compound, symmetry, system, method, remark, result, lab value
LiIn2SbS2, No. 119, -, PET-OMat-S (machine-learned potential), -, volume 27.4 Å³/atom, -
CsCo2P2, No. 139, uniaxial strain ε = -1.6% along [001], GGA-PBEsol, -, volume 18.7 Å³/atom, -
Fr2BaSrF6, No. 225, -, HSE, -, computed smallest direct gap 7.438 eV, -
L12 Pt3Ga, -, -, HISS, -, density of states within about 0.2 eV of the Fermi level 0.494 states/eV per atom; mean Fermi velocity 4.320 10⁵ m/s, -
MgHgZn2Se4, No. 121, -, LDA, -, volume 23.9 Å³/atom, -
L12 TiCo3, -, "biaxial ε∥ = +0.75%, (001) plane", MACE-MPA-0 (machine-learned potential), -, lowest optical phonon at the zone centre (negative if imaginary) 151.4 cm⁻¹, -
CaNi3, R-3m, -, SevenNet-0 (machine-learned potential), -, volume 16.9 Å³/atom, -
LaCuP2, No. 119, -, r²SCAN-L, -, volume 19.4 Å³/atom, -
Hf2ScN, No. 194, "+2.4% [11-20] uniaxial strain, lateral dimensions fixed", r²SCAN, -, mean distance to the nearest neighbour 2.499 Å; shortest distance from Sc to its first shell of neighbours 3.242 Å; longest distance from Sc to its first shell of neighbours 3.306 Å, -
SrLuAuSTe2, No. 63, -, PET-OMAD-S+D3(BJ) (machine-learned potential), without LO-TO splitting, highest zone-center phonon frequency 255 cm-1, -
Mg2Au4SeS7, No. 1, -, r²SCAN, -, volume 19.8 Å³/atom, -
chalcostibite CuSbS2, Pnma, -1.2% biaxial strain in the (100) plane, PET-OMat-S+D3(BJ) (machine-learned potential), -, volume 19.7 Å³/atom, unstrained CuSbS2 (Pnma): volume = 20.69 Å³/atom (diffraction)
K3H2F, No. 71, -, r²SCAN+D3(BJ), -, mean electron effective mass 0.70 m_e, -
ZrS2, P63mc, +2% uniaxial strain along [11-20], PET-OMat-S+D3(BJ) (machine-learned potential), -, volume 22.3 Å³/atom, -
monocalcium gallate, No. 63, -, MACE-MPA-0 (machine-learned potential), -, volume 10.8 Å³/atom, CaGa2O4 (P21/c): volume = 13.29 Å³/atom (diffraction)
α-CdSO4, Pmn21, -, r²SCAN, -, bulk modulus 71 GPa, -
Zn2Mg2SeTe3, No. 160, -, r²SCAN, -, lowest optical phonon at the zone centre (negative if imaginary) 32.25 cm⁻¹; mean electronic relative permittivity 6.069; long-wavelength refractive index (mean over directions) 2.463; birefringence (extraordinary less ordinary index) -0.082, -
Zr3NbTi4Ge4, No. 38, -, HISS, -, volume 17.4 Å³/atom, -
tricalcium diarsenide, No. 164, -, GGA-PBEsol, -, formation energy -1.15 eV/atom, -
In2AlBAs4, No. 38, fixed In2AlBP4 cell, HSE, without LO-TO splitting, highest zone-center phonon frequency 628 cm-1, -
TaRu2, No. 194, -, r²SCAN+SOC, -, density of states within about 0.2 eV of the Fermi level 0.888 states/eV per atom, -
AlSiCN, No. 156, -, HSE06+BSE, -, refractive index at 589 nm with excitons 2.529, -
Na2LiRhH6, No. 164, "biaxial ε∥ = +1.6%, (0001) plane", AM05, -, "energy relative to the unstrained cell 0.801 meV/atom; mean in-plane stress, positive in tension 0.835 GPa", -
Ba2SH2, No. 164, -, rSCAN, -, computed smallest direct gap 2.742 eV, -
monoclinic RbCN, No. 9, -, GGA-PBEsol, -, transverse speed of sound in a polycrystal 0.951 km/s; elastic Debye temperature 108.1 K, -
V3S2, No. 139, fixed Ta3S2 cell, r²SCAN, -, density of states within about 0.2 eV of the Fermi level 0.873 states/eV per atom, -
CaMgAgY, F-43m, -, r²SCAN, without LO-TO splitting, highest zone-center phonon frequency 226 cm-1, -
Al4N3P, P-43m, +1.5% biaxial strain in the (001) plane, r²SCAN, -, volume 12.7 Å³/atom, -
LiCuInAlTe4, No. 82, -, GGA-PBEsol, doubtful, mean electronic relative permittivity 9.155; long-wavelength refractive index (mean over directions) 3.026, -
Cu2InAlSeS3, No. 1, -, GGA-PBEsol, doubtful, mean electronic relative permittivity 8.929; long-wavelength refractive index (mean over directions) 2.988, -
InGa3PSb3, P3m1, -, PET-OMAD-S (machine-learned potential), -, bulk modulus 50 GPa, -
scandium dioxide, No. 12, -, PET-OMAD-S (machine-learned potential), -, mean lattice thermal conductivity at 300 K 23.41 W/(m K); mean lattice thermal conductivity at 300 K with a single isotope of each element 23.43 W/(m K), -